Calculated properties

- rock-salt AgBr in Fm-3m, (001) surface, 5.8 Å film: HSE06@PBE ionization potential 6.71 eV; vs experimental value: AgBr (Fm-3m): ionisation energy = 6 eV (photoemission threshold)
- ZnSiBi2 in No. 160: PET-MAD-S 1.6 (machine-learned potential) atomic volume 31.0 Å³/atom
- HfZr3C4 in Pm-3m: r2SCAN meta-GGA electronic DOS in a window of about ±0.4 eV centered on the Fermi energy 0.131 states/eV per atom
- AuBe in P213, (001) surface, 7.0 Å film: DFT-LDA E_vac − EF 5.15 eV
- Sn3Ge3N8 in R3, neutral N vacancy (next to 3 Sn), 28-atom cell: RPBE calculated maximum bandgap in the neighbourhood of the Fermi energy 0.997 eV, calculated ε(lowest unoccupied) − ε(highest occupied) 0.000 eV
- Al2CS (11-20) in No. 160, 3.5 Å film: HSE06@PBE calculated electronic band gap 2.71 eV
- W2Zn2CaSr3O12 in No. 1: PET-OMAD-S (machine-learned potential) G_Hill 57.32 GPa, isotropic Young's modulus in the Voigt–Reuss–Hill (VRH) scheme 151.7 GPa, highest phonon frequency at q = 0 for the cell used in the calculation 813.7 1/cm, mixing energy relative to Sr2ZnWO6 and Ca2ZnWO6 in the P21/c structure 7.582 meV atom⁻¹
- LaYAl2O6 in R32, neutral O vacancy (5-fold site), 40-atom cell: DFT (PBE) maximum atomic displacement in the host lattice 0.259 angstrom
- Na3BiO4 in P2/c, Li substituting for Na (site 3 of 3), 1 in 12: r2SCAN meta-GGA substitutional energy -0.24 eV
- CdSiAs2 in No. 160: PET-OMat-S (machine-learned potential) B0 51 GPa
- ZnO in No. 216, neutral V_Zn center, 32-atom cell: PBE+D3(BJ) (remark: doubtful: the moment doesn't fit the electron count, so bands are partly filled on this k-mesh) total magnetization of the cell 1.75 μ_B, highest spin moment of any atom 0.244 μ_B
- TiSi in Cmmm: AM05 electronic DOS in a window of about ±0.2 eV centered on the Fermi energy 0.598 states/eV per atom
- Sc2MgS4 in No. 227, neutral Sc_Mg center, 28-atom cell, from the pure elements: PET-MAD-S 1.6+D3(BJ) (machine-learned potential) E_f -0.90 eV
- Hf2SSe2Te in No. 6, 2D sheet, 2 layers: DFT-LDA E_vac − EF 5.18 eV
- ZrGe2SiO8 in Cmmm: SevenNet-l3i5 (machine-learned potential) formation enthalpy -2.17 eV per atom
- TaWSi4 in Cmmm, (010) surface, 12.0 Å film: optB86b-vdW (remark: doubtful: it includes the strain energy of another functional's geometry) E_surf 2.48 J m⁻²
- Cu2BaAs2 in No. 139: rev-vdW-DF2 electronic DOS in a window of about ±0.2 eV centered on the Fermi energy 0.449 states/eV per atom
- SnVS4 in No. 12, 2D sheet, 1 layer: r2SCAN+rVV10 net magnetization 0.17 μB/atom
- Si3C2Ge (100) in No. 119, 4.9 Å film: DFT (PBEsol) nearest-neighbor distance averaged over all atoms 1.950 angstrom, film thickness (nucleus to nucleus) 4.641 angstrom, shortest interatomic contact 1.822 angstrom
- rock-salt BaTe: SevenNet-0 (machine-learned potential) atomic volume 44.3 Å³/atom; vs experimental value: volume = 42.62 Å³/atom (diffraction)
- BiKF6 in No. 206: PBEsol+D3(BJ) (remark: doubtful: it includes the strain energy of another functional's geometry) formation enthalpy -2.22 eV per atom
- Co2B in No. 140: DFT (PBE) a-axis lattice constant 4.949 angstrom, lattice parameter c 4.254 angstrom; vs experimental value: a = 5.015, c = 4.22 Å (tetragonal)
- NbTiGe2Si2 in No. 22: DFT (PBEsol) electronic DOS in a window of about ±0.2 eV centered on the Fermi energy 0.276 states/eV per atom
- IrRu (11-20) in No. 187, 5.5 Å film: PET-OMAD-S (machine-learned potential) E_surf 3.57 J m⁻²